Calculated properties

Calculations on kesterite copper zinc germanium sulfide (space group I-4) with HSE06+D3 yield a calculated minimum direct band gap of 2.16 eV. When Cu2ZnGeS4 (I-4) is measured, the band gap is 2.07 eV (300 K, optical transmission).